Simulation summary

DFT (PBEsol) run on MAX-phase Nb2CGa finished: V/N = 14.1 Å3/atom
DFT (PBE) run on NaLiTa2O6 (Cmmm) finished: V/N = 11.9 Å3/atom
optB88-vdW run on Pb2ZnSe3 (I4/mmm) finished: V/N = 27.1 Å3/atom
DFT (PBE) run on Li5CdAg6Sn4 (Fmm2), -2% uniaxial strain along [001] finished: V/N = 18.8 Å3/atom
PET-MAD-S 1.6 (machine-learned potential) run on SnSiGe2 (Pmm2), at 4 GPa finished: V/N = 23.7 Å3/atom
DFT (PBE) run on DyMn2P2 (C2/c) finished: V/N = 16.0 Å3/atom
GFN1-xTB (tight binding) run on GeSi3 (Imm2), +1% biaxial strain in the (010) plane finished: V/N = 22.9 Å3/atom
DFT (PBEsol) run on Rh (metallic rhodium) (Fm-3m), at 3 GPa finished: V/N = 13.4 Å3/atom; vs experiment: Rh (Fm-3m) at ambient pressure: volume 13.75 Å³/atom (diffraction)